{"compound": "Ca₅CdO₆", "space_group": "#8", "method": "DFT (PBE)", "remark": "doubtful", "hole mass (harmonic mean over directions) [m_e]": 2.033}
{"compound": "Sn₃HfF₁₀", "space_group": "#47", "system": "under 9 GPa", "method": "PET-OMAD-S (machine-learned potential)", "volume [Å³/atom]": 12.2}
{"compound": "B2 ZnTi", "method": "DFT (PBEsol)", "volume [Å³/atom]": 14.9}
{"compound": "L10 CuNi", "space_group": "P4/mmm", "system": "+3% uniaxial strain along [100]", "method": "PET-MAD-S 1.6 (machine-learned potential)", "lowest optical phonon at the zone centre (negative if imaginary) [cm⁻¹]": 216.5}
{"compound": "Cs₂AgSbCl₆ double perovskite", "method": "DFT (PBE)", "hole mass (harmonic mean over directions) [m_e]": 0.440}
{"compound": "Co", "space_group": "Fm-3m", "method": "DFT-LDA", "remark": "doubtful", "density of states within about 0.2 eV of the Fermi level [states/eV per atom]": 1.266, "spin polarisation near the Fermi level [%]": -53.97, "Young's modulus (Hill average) [GPa]": 321.8, "Poisson's ratio (Hill average)": 0.295, "longitudinal speed of sound in a polycrystal [km/s]": 6.622, "observed": "Young's modulus 199.7 GPa (β (fcc), 298 K), Poisson's ratio 0.337 (β (fcc), 298 K); Co (P63/mmc): longitudinal speed of sound 5.88 km/s (293 K)"}
{"compound": "rock-salt PbTe", "system": "(111) in-plane biaxial strain of +1.6%", "method": "DFT-LDA", "remark": "without LO-TO splitting", "highest zone-center phonon [cm-1]": 49, "observed": "unstrained PbTe (rocksalt, Fm-3m): highest zone-centre phonon 25.81 cm⁻¹ (single crystal, 100 K, inelastic neutron scattering)"}
{"compound": "InAlGa₂As₂P₂", "space_group": "#6", "method": "DFT-LDA", "formation energy [eV/atom]": -0.35}